Calculated properties

According to GGA-PBEsol, MgCe2Cu2 (P4/mbm) has an a-axis lattice constant of 7.709 Å and a c lattice constant of 3.597 Å. In the lab, it shows a = 7.874, c = 3.872 Å (X-ray diffraction).
At the r²SCAN level, VCo3 (Pm-3m) shows an a-axis lattice constant of 3.476 Å. Experiment gives it a = 3.562 Å (polycrystal, X-ray diffraction).
According to r²SCAN, tetragonal Ba2CuN2 (I4/mmm) has an a-axis lattice constant of 4.054 Å and a c lattice constant of 12.99 Å.
At the GGA-PBEsol level, cubic terbium dodecaboride (Fm-3m) shows an a-axis lattice constant of 7.441 Å, a mass density of 4.654 g/cm³, an average distance from each atom to its closest neighbor of 1.787 Å and a smallest interatomic separation of 1.705 Å. Experiment gives it a = 7.505 Å (UB12 type) and a density of 4.53 g/cm³ (UB12 type).
According to r²SCAN, monoclinic Cu2InSe2S (Cc) has an a-axis lattice constant of 6.888 Å, a length of lattice vector b of 11.83 Å, a c lattice constant of 6.842 Å, a mass density of 5.473 g/cm³, an average distance from each atom to its closest neighbor of 2.346 Å and a cell angle beta (conventional cell) of 109.9 deg.
At the r²SCAN level, trigonal YLuN2 (P-3m1) shows an a-axis lattice constant of 3.411 Å and a c lattice constant of 16.71 Å.
At the r²SCAN level, lanthanum replacing strontium in hexagonal SrCuP (P-6m2) (1 out of 8) shows an a-axis lattice constant of 4.070 Å, a c lattice constant of 4.320 Å, an average distance from the impurity site to the 12 nearest atoms of 3.170 Å and a volumetric strain based on volume per atom of -0.482 %.
According to GGA-PBEsol, copper replacing nickel (site 3 of 3) in tetragonal Mn2Fe4Pt3Ni3 (P4mm) (8.33% Cu-doped) has an a-axis lattice constant of 2.657 Å, a c lattice constant of 21.17 Å, an average distance from the impurity site to the 12 nearest atoms of 2.560 Å and a volumetric strain based on volume per atom of 0.215 %.
At the r²SCAN level, boron replacing carbon (site 7 of 7) in tetragonal Hf2Ta4NbC7 (I4mm) (14.3% B-doped) shows an a-axis lattice constant of 3.201 Å, a c lattice constant of 31.73 Å, an average distance from the impurity site to the 6 nearest atoms of 2.268 Å and a volumetric strain based on volume per atom of 1.216 %.
At the r²SCAN level, gallium replacing aluminum (next to 5 Al, 4 Ni, 4 Ru and 1 Ti) in tetragonal TiRu2NiAl2 (P4mm) (1 out of 8) shows an a-axis lattice constant of 3.027 Å, a c lattice constant of 8.707 Å, an average distance from the impurity site to the 14 nearest atoms of 2.741 Å and a volumetric strain based on volume per atom of 0.041 %.
According to r2SCAN+D3(BJ), orthorhombic VCl2I (Amm2) has an a-axis lattice constant of 6.081 Å, a length of lattice vector b of 11.94 Å and a c lattice constant of 6.391 Å.
According to r²SCAN, Ge substituting for Ga in V3GaC2 (P63/mmc) (1 in 8) has an a-axis lattice constant of 2.920 Å, a c lattice constant of 17.56 Å, an average distance from the impurity site to the 12 nearest atoms of 2.795 Å and a volumetric strain based on volume per atom of -0.174 %.